At the HSE06 hybrid DFT level, Sn2Ge5C in Cmm2 (+1.6% biaxial strain in the (100) plane) shows a volume of 22.8 Å^3/atom.
According to r2SCAN+rVV10, SnTe in Pnma (at 1 GPa) has a volume of 31.1 Å^3/atom. In the lab, SnTe (Fm-3m) at ambient pressure shows a volume of 31.45 Å³/atom (diffraction).
At the Stillinger-Weber (force field) level, cadmium sulfide in No. 136 shows a volume of 27.3 Å^3/atom. Measurements on CdS (F-43m) find a volume of 24.81 Å³/atom (diffraction).
According to DFT (PBEsol), InAg₂Sb in No. 166 has a volume of 21.4 Å^3/atom.
At the HSE06 hybrid DFT level, Ag₄Zn₂InGa in No. 65 shows a volume of 17.4 Å^3/atom.
According to SevenNet-0 (machine-learned potential), BaPb₃O₄ in No. 107 (+1.5% [100] uniaxial strain) has a volume of 21.4 Å^3/atom.
According to r2SCAN meta-GGA, ordered Cs₀.₅Rb₀.₅O in No. 44 has a volume of 24.4 Å^3/atom.
At the PET-OMat-S (machine-learned potential) level, In4AsSb3 in I-42m shows a volume of 34.7 Å^3/atom.
According to mBEEF, Lu₂AgC in No. 166 has a volume of 19.1 Å^3/atom.
According to r2SCAN meta-GGA, Hf2Ti2CN3 in P-3m1 has a volume of 10.8 Å^3/atom.
At the PET-OMAD-S (machine-learned potential) level, Mg2AgInSe4 in I-42m shows a volume of 26.7 Å^3/atom.
At the HSEsol level, Ti2C in P-3m1 shows a volume of 12.8 Å^3/atom.
At the HSE06 hybrid DFT level, Cu₂InAlSe₃S in No. 1 shows a volume of 22.5 Å^3/atom.
At the r2SCAN meta-GGA level, SrAgSi₃ in No. 42 shows a volume of 19.7 Å^3/atom.
According to r2SCAN meta-GGA, NbZn₂Ga in No. 123 (-0.75% [100] uniaxial strain) has a volume of 14.9 Å^3/atom.
At the DFT (PBEsol) level, TiV₂TaC₄ in No. 160 shows a volume of 9.6 Å^3/atom.
At the r2SCAN meta-GGA level, In₂Sc₃P₂N₃ in No. 12 shows a volume of 15.7 Å^3/atom.
According to BLYP, Ba₂La₄SO₇ in No. 160 ((0001)-plane biaxial strain: +4.5%) has a volume of 24.1 Å^3/atom.
According to r2SCAN meta-GGA, α-titanium has a volume of 17.3 Å^3/atom. In the lab, it shows a volume of 17.64 Å³/atom (diffraction).
According to PET-OMat-S (machine-learned potential), Co₄Zn in No. 87 (under an applied pressure of 16 GPa) has a volume of 10.4 Å^3/atom.
According to r2SCAN meta-GGA, Cs2Ba2AsSb in P4mm (at 0.5 GPa) has a volume of 47.8 Å^3/atom.
At the r2SCAN meta-GGA level, NiSn2 in Fm-3m shows a volume of 20.2 Å^3/atom.
According to DFT (PBEsol), ordered TiGa₀.₅Al₁.₅ in No. 65 has a volume of 15.4 Å^3/atom.
According to DFT (PBEsol), Li₂BaSnO₄ in No. 121 has a volume of 13.8 Å^3/atom.
According to rVV10, NbPd2 in Immm (-2% biaxial strain in the (100) plane) has a volume of 16.1 Å^3/atom.
According to mBEEF, FeNiAl₂ in No. 123 has a volume of 11.5 Å^3/atom.
According to r2SCAN meta-GGA, RbSnGaF6 in P1 (remark: doubtful) has a volume of 16.2 Å^3/atom.
According to MEAM (force field), δ-Pd₂Al₃ (under an applied pressure of 4.5 GPa) has a volume of 14.3 Å^3/atom.
At the PBEsol0 level, RbCrS₂ in No. 160 ((101̄0)-plane biaxial strain: +1%) shows a volume of 21.1 Å^3/atom.
At the r2SCANh level, BaSeI in No. 12 shows a volume of 39.8 Å^3/atom.
At the r2SCAN+rVV10 level, Sc₄HfCu in No. 123 shows a volume of 21.8 Å^3/atom.
According to MS1, MgZn₂O₃ in No. 119 ((001)-plane biaxial strain: +1%) has a volume of 12.1 Å^3/atom.